First-principles data

Formula, Space group, Case, Theory, Result, measured
cubic ordered Cd0.75Zn0.25Se, P-43m, -, r2SCANh, computed smallest direct gap 1.745 eV, -
tetragonal YBiO2I2, P4mm, -, evGW@r2SCAN, computed smallest direct gap 3.953 eV, -
triclinic Ag2AlAsS4, P1, +1.6% equibiaxial strain in (001), HSE, computed smallest direct gap 2.137 eV, -
monoclinic SnWMoSe6, Cm, -, HISS, computed smallest direct gap 1.119 eV, -
rhombohedral In3Ga4P6As, R3m, -1.5% equibiaxial strain in (0001), DSH, computed smallest direct gap 1.729 eV, -
chalcopyrite AgAlSe2, -, at a pressure of 0.5 GPa, HSE, computed smallest direct gap 2.337 eV, "AgAlSe2 (chalcopyrite, I-42d) at ambient pressure: band gap = 2.55 eV"
monoclinic Sr2SeS2, C2/m, -, HSE, computed smallest direct gap 2.218 eV, -
orthorhombic TiS2, Pca2_1, -, HSE, computed smallest direct gap 1.255 eV, -
monoclinic Sn2TaNbO7, Cm, -, DD-RSH-CAM, computed smallest direct gap 3.229 eV, -
tetragonal SrWO4, -, -, TASK, computed smallest direct gap 5.486 eV, -
orthorhombic Ga6AlAsSb6, Imm2, uniaxial [100] strain of -0.5%, r²SCAN, computed smallest direct gap 0.586 eV, -
zincblende CdTe, -, "under biaxial strain of +2% in the (111) plane, other dimensions fixed", WC, computed smallest direct gap 0.478 eV, unstrained CdTe (F-43m): band gap = 1.45 eV (bulk)
triclinic Na2LiInBr2Cl4, P1, -, r2SCAN0, computed smallest direct gap 5.743 eV, -
orthorhombic ZrGeO4, Cmmm, at a pressure of 6 GPa, r²SCAN, computed smallest direct gap 2.048 eV, -
triclinic MgZnSi2Sb3P, P1, -, DD-r2SCANH, computed smallest direct gap 1.375 eV, -
monoclinic In5N2PAs2, Cm, -, HISS+SOC, computed smallest direct gap 0.301 eV; hole mass (harmonic mean over directions) 0.086 m_e, -
tetragonal BaAg2SiSe4, I-42m, -, HSE, computed smallest direct gap 1.974 eV; hole mass (harmonic mean over directions) 0.423 m_e, -
tetragonal ZrSi3C4, P-4m2, with the lattice vectors of TiSi3C4, HSE, computed smallest direct gap 1.622 eV, -
tetragonal PbO2, I4/m, uniaxial [110] strain of -1.5%, DSH+SOC, computed smallest direct gap 2.452 eV, -
orthorhombic Sr4N2Se, Cmcm, with the lattice vectors of Ca4N2Se, DD-r2SCANH, computed smallest direct gap 1.802 eV, -
Sn4GeTe5, R-3m, -, PBE0, computed smallest direct gap 0.682 eV, -
rhombohedral Pb4MgSe5, R-3m, -, mTASK, computed smallest direct gap 1.661 eV, -
1T-HfSe2, -, at a pressure of 3 GPa, r2SCAN0, computed smallest direct gap 2.846 eV, "HfSe2 (1T, P-3m1) at ambient pressure: smallest direct gap = 2.02 eV (reflectivity)"
monoclinic CdSiGeO5, C2/c, -, HISS, computed smallest direct gap 5.214 eV, -